PBE predicts that trigonal CdHgSe2 (P3m1) has a V/N of 30.2 Å³ per atom. EAM (force field) predicts that rhombohedral CuCo3 (R-3m) has a V/N of 11.3 Å³ per atom. PBEsol predicts that rhombohedral Mn2ZrTiO6 (R3) (remark: not the ground state) has a V/N of 11.3 Å³ per atom. SevenNet-l3i5 (machine-learned potential) predicts that cubic Sr2MnCoO6 (Fm-3m) (-2.4% uniaxial deformation along [110]) (remark: doubtful) has a V/N of 12.0 Å³ per atom. r2SCAN predicts that monoclinic Ta4Ru2N3 (C2/m) ((001) in-plane biaxial strain of +1.5%) has a V/N of 13.0 Å³ per atom. PET-OMat-S (machine-learned potential) predicts that monoclinic CdGe2SiS5 (Cm) has a V/N of 22.2 Å³ per atom. GFN1-xTB (tight binding) predicts that trigonal Sn5Si7 (P3m1) has a V/N of 26.2 Å³ per atom. PBEsol predicts that orthorhombic Mg2LuB6 (Cmmm) has a V/N of 10.0 Å³ per atom. PBE predicts that cubic Ni3Pd (Fm-3m) has a V/N of 12.2 Å³ per atom. PBEsol predicts that monoclinic Mg4SSeTe2 (Pm) (Pm atomic arrangement with 46% mixed pairs) has a V/N of 28.5 Å³ per atom. PBEsol gives rhombohedral NiFe (R-3m) a V/N of 10.9 Å³ per atom. When NiFe (P4/mmm) is measured, the volume is 11.49 Å³/atom (diffraction). PBE predicts that cubic NiRu3Si8 (Pm-3m) has a V/N of 14.8 Å³ per atom. PET-OMat-S (machine-learned potential) gives monoclinic RbInBr4 (P21/c) a V/N of 37.1 Å³ per atom. PBE+D3(BJ) gives Ga2SeS (P-6m2) (P-6m2 order with 33% unlike pairs) a V/N of 23.1 Å³ per atom. revPBE predicts that NiCo2S4 (C2/m) has a V/N of 14.7 Å³ per atom. SevenNet-l3i5 (machine-learned potential) predicts that tetragonal Sr2BiNbO6 (P4/mmm) has a V/N of 15.6 Å³ per atom.